compound, symmetry, method, remark, theoretical band gap [eV], expt.
Ru2AlSi, P4/mmm, DFT-r2SCAN, -, 0.00, -
As1 Ga3 S3, P2221, DFT-HSE06, -, 2.05, -
Ge2 Rh2 Tm3, Pbcm, DFT-r2SCAN, 4f levels left out, 0.00, -
Al2 As2 Cs1 Ru4, P4/mmm, DFT-r2SCAN, -, 0.00, -
Al1 Be1 F7 Mg1, P213, DFT-HSE06, -, 9.49, -
Li3LaAs2, R-3m, DFT-HSE06, -, 0.95, -
Ag1 Ba24 F23 N8, Cm, r2SCANh, -, 1.88, -
silicon carbide, R-3m, DFT-r2SCAN, -, 1.93, "SiC (4H, P63mc): band gap = 3.2 eV (298 K)"
B3 Bi2 Br3, I4/mcm, DFT-HSE06, -, 2.04, -
beryllium aluminate, Imma, DFT-HSE06, -, 6.67, "BeAl2O4 (Pnma): band gap = 9.0 eV (single crystal, 300 K, estimate from VUV reflection and luminescence excitation spectra)"
Ag3 Rh2 Zn3, Pmma, DFT-r2SCAN, -, 0.00, -
O5 Pt1 Zn4, P42/mmc, DFT-HSE06, -, 0.43, -
Cu3 Mn1 S4, P-43m, DFT-HSE06, -, 0.81, -
KCu2NbS4, Ama2, DFT-HSE06, -, 2.81, -
silver bismuth sulfide, Pnma, r2SCAN+rVV10, -, 1.27, "AgBiS2 (alloy, Fm-3m): band gap = 0.98 eV (295 K, UV-Vis-NIR absorption)"
Ge1 Nb1 Te4 V1, P21, DFT-HSE06, -, 0.52, -